DFT results

diamond-cubic Ge (Fd-3m), Co on Ge's site, in its lowest form at each charge; HSE; relaxation volume (charge -2, Fermi level at the valence band top): 1.2 Å³; relaxation volume (charge -2, Fermi level at the conduction band bottom): -15.0 Å³; slope of the formation energy with tensile biaxial strain in the (001) plane (charge -2, Fermi level at the valence band top): -7 meV/%; slope of the formation energy with tensile strain under uniaxial stress along [110] (charge -2, Fermi level at the valence band top): -3 meV/%
amorphous HfO2 with 6.7 OH per nm², surface O atom (bonded to Hf, and to Ta of the adsorbate; accepting an H bond from O; 0.1 Å below the adsorbate-free surface's top heavy atom) beside intact adsorbed TaCl5, coverage 0.84 per nm²; r2SCAN ΔSCF on r2SCAN+rVV10 geometries (remark: its lab check passed, but had no case like this; one small patch, and a learned potential made the glass; a bond of the surface opens); core-level O 1s binding energy (from the vacuum level of the adsorbate-free surface, calibrated to one measured line): 535.02 eV; core-level O 1s binding-energy shift (relative to the substrate's own line): 0.67 eV; initial-state part of the O 1s shift (relative to the substrate's own line): 0.60 eV; final-state (screening) part of the O 1s shift (relative to the substrate's own line): 0.07 eV
aqueous-phase ligand exchange [Co(H$_{2}$O)$_{6}$]²⁺ + C$_{4}$H$_{4}$NO$_{2}$⁻ → [Co(C$_{4}$H$_{4}$NO$_{2}$)(H$_{2}$O)$_{5}$]⁺ + H$_{2}$O, ligand, in any protonation state: succinimidate; LC-ωPBE-D3(BJ)/SMD//B3LYP-D4 with no outer waters (remark: the same calculation in ωB97M-V/SMD missed its lab check; the method's mean absolute error on like measurements is 8.8 log units); log10 of the binding constant at 25 °C: 10.8
dissociation step *Ir(PF$_{3}$)$_{3}$ → *Ir(PF$_{3}$)$_{2}$ + *PF$_{3}$ on the (111) facet of Ir; harmonic transition-state theory on rev-vdW-DF2 (remark: this method missed its lab check on barriers; no saddle, as the path falls straight to the products); log10 of the forward rate constant in s⁻¹ (200 °C): 10.9; log10 of the forward rate constant in s⁻¹ (300 °C): 11.1; log10 of the forward rate constant in s⁻¹ (400 °C): 11.3; log10 of the backward rate constant in s⁻¹ (300 °C, per site at unit coverages): 8.6
step c-[CH$_{2}$CH$_{2}$CH$_{2}$CHCH$_{2}$CH$_{2}$CHCH](ad) → cod(ad) + H(ad) on the (211) facet of Rh, cod: 1,5-cyclooctadiene; RPBE//rev-vdW-DF2; activation barrier from the adsorbed reactant: 0.18 eV
dissociation of adsorbed CCHCHCHC(C)CHC into adsorbed CCHC(C)CHCHCC and H on CO-precovered Ru(0001) (3.9 CO per nm²), 1.02 nm² cell; optB88-vdW//rev-vdW-DF2 (remark: not checked against measurements); reaction energy (each species adsorbed separately): 0.64 eV
W on an outer site of N in free-standing monolayer WSi2N4; HSE (remark: such sites, shapes and spins missed their lab check); net spin moment (charge 0): 3 μB; net spin moment (charge -1): 2 μB
atomic Cl adsorbed on Pt(111), with a quarter layer of O in fcc hollows (2×2), coverage 0.94 per nm²; rev-vdW-DF2; shortest bond from adsorbate Cl to surface Pt: 2.31 Å
gas-phase reaction Sn(iPr)(NMe2)3 + NH3 → Sn(iPr)(NH2)(NMe2)2 + HNMe2; ωB97M(2)//PBE0-D3(BJ) (remark: not checked against measurements); reaction enthalpy at 298 K: 3.3 kJ/mol
diamond cubic Si (Fd-3m), B on Si's site next to interstitial Na, in its lowest form at each charge; DD-r2SCAN; relaxation volume (charge 0): -2.0 Å³; slope of the formation energy with tensile biaxial strain in the (001) plane (charge 0): 16 meV/%; slope of the formation energy with tensile strain under uniaxial stress along [110] (charge 0, minimum over orientations): -1 meV/%; slope of the formation energy with tensile strain under uniaxial stress along [110] (charge 0, maximum over orientations): 15 meV/%
gaseous SiCl3(OCH2CF3), name: trichloro(2,2,2-trifluoroethoxy)silane; binary-encounter-Bethe (BEB) theory on Hartree-Fock orbitals with an ωB97M-V threshold (remark: not checked against measurements); total electron-impact ionization cross section at 12 eV: 0.0164 Å²; total electron-impact ionization cross section at 15 eV: 0.802 Å²; total electron-impact ionization cross section at 20 eV: 3.86 Å²; total electron-impact ionization cross section at 30 eV: 9.60 Å²; total electron-impact ionization cross section at 50 eV: 15.4 Å²; total electron-impact ionization cross section at 70 eV: 17.2 Å²
Ca-doped m-Hf$_{0.25}$Zr$_{0.75}$O$_{2}$ (P21/c), 3.12 cat% Ca, with 1.56% compensating O vacancies, stress-free, one quasi-random Zr24Hf7CaO63 cell; r2SCAN+rVV10; mean static permittivity (at fixed strain): 18.9; lowest principal static permittivity (at fixed strain): 15.7; middle principal static permittivity (at fixed strain): 19.9; highest principal static permittivity (at fixed strain): 21.3
Mg-doped m-ZrO$_{2}$ (P21/c), 3.12 cat% Mg, with 1.56% compensating O vacancies, clamped to the polar phase's (001) plane at +3% biaxial strain, in its own lowest orientation, one quasi-random Zr31MgO63 cell; HSE06 on r2SCAN+rVV10 geometries (remark: not checked against measurements); calculated band gap (counting any defect levels): 5.1 eV
[Y(H$_{2}$O)$_{8}$]^3+ + C$_{3}$H$_{2}$O$_{4}$^2- = [Y(C$_{3}$H$_{2}$O$_{4}$)(H$_{2}$O)$_{5}$]^+ + 3 H$_{2}$O (aqueous), ligand, in any protonation state: malonate; PBE0-D3(BJ)/SMD//B3LYP-D4 with 12 explicit outer waters (remark: the same calculation in ωB97M-V/SMD missed its lab check; the method's mean absolute error on like measurements is 2.2 log units); log10 of the binding constant at 25 °C: 11.6
SbSnTi (Fddd, #70), axes a < b < c; r²SCAN; lattice constant a: 5.480 Å; lattice constant b: 9.793 Å; lattice constant c: 19.517 Å [experiment: a = 5.489, b = 9.845, c = 19.151 Å (diffraction, on the paper's own axes)]
WNiP2 (P63/mmc), r2SCAN structure; HSE; ballistic conductance per area (across the (0001) plane): 0.310 ×10¹⁵ S/m²; ballistic conductance per area (across the (10-10) plane): 0.289 ×10¹⁵ S/m²; ballistic conductance per area (across the (11-20) plane): 0.285 ×10¹⁵ S/m²; ballistic conductance per area (across the (10-11) plane): 0.294 ×10¹⁵ S/m²
W(110) (clean surface), reaction [Cl]* + Hf(NMe2)4 → NMe2* + [Cl]Hf(NMe2)3 (Hf(NMe2)4 = tetrakis(dimethylamido)hafnium) at a full inhibitor layer of trichloro(propyl)silane (bound by Si(nPr)Cl3 → SiC3H7* + 3 Cl*; 1.3 per nm²), 1.48 nm² cell; rev-vdW-DF2//r2SCAN+rVV10 (remark: not checked against measurements); reaction energy (from the separated reactants to the separated products): -0.71 eV
GaN, ($\mathrm{Ca_{Ga}}$ + $\mathrm{H_{i}}$) complex, charge 0, Cs symmetry; RPBE at r2SCAN's lattice; bond length H-N (at the defect): 1.025 Å; distance H···N (to the nearest acceptor that the defect's H faces): 2.169 Å
wurtzite AlN (P63mc), Cl on N's site, in its lowest form at each charge; r²SCAN (remark: not checked against measurements); transition level above valence band (+2/+1): 4.04 eV; pressure coefficient of the transition level's height above the valence band (+2/+1): 13 meV/GPa; pressure coefficient of the transition level's depth below the conduction band (+2/+1): 30 meV/GPa
zinc-blende InP (F-43m), Ca on In's site, charge -1, no free-carrier scattering; PBEsol (partly with r2SCAN force constants) + T-matrix and Boltzmann transport (remark: the same calculation in r2SCAN missed its lab check on dopants that give free carriers; the defect's scattering is probably a little low); threshold defect concentration (lowering the lattice thermal conductivity at 300 K by 10%): 1.5e+18 cm⁻³; threshold defect concentration (lowering the lattice thermal conductivity at 300 K by 50%): 3.1e+19 cm⁻³
Mo (Im$\bar{3}$m, #229), foreign Si atom on the (110) crystal face, unreconstructed, with the step along [1-11], on the vicinal (5 4 -1) surface with terraces 11.5 Å wide, one Si per 8.1 Å of step, with Si attached to the step as an adatom; GGA-PBEsol (remark: converged only to about 0.04 eV); change in the work function from the clean surface's: 0.09 eV
free-standing brookite TiO$_{2}$(100) slab with 10 cation layers, indexed on a 9.2 × 5.4 × 5.1 Å cell, bare; r2SCAN on r2SCAN+rVV10 geometries (remark: not checked against measurements; these methods wrongly put other TiO2 phases below rutile); energy relative to the bulk rutile (P42/mnm) phase: 172.0 meV per cation; energy of the crystal that it was cut from relative to the bulk rutile (P42/mnm) phase: -28.7 meV per cation
gas-phase reaction CH3CH(CH3)CH2CH(CH3)CH3 → CH3CH(CH2)CH3 + CH3CHCH3; rev-vdW-DF2//PBE0-D3(BJ); reaction enthalpy at 298 K: 345.3 kJ/mol
the reaction AlH3* + ScBr3* → AlH3Br* + ScBr2* on Al/Sc-terminated Al3Sc(111); harmonic transition-state theory on r2SCAN+rVV10//rev-vdW-DF2 (remark: the same calculation in rev-vdW-DF2 missed its lab check on barriers; the saddle is only one stage's, and another may be higher; DFT didn't follow the whole path); log10 of the forward rate constant in s⁻¹ (200 °C, per site at unit coverages): -0.2; log10 of the forward rate constant in s⁻¹ (300 °C, per site at unit coverages): 2.2; log10 of the forward rate constant in s⁻¹ (400 °C, per site at unit coverages): 4.0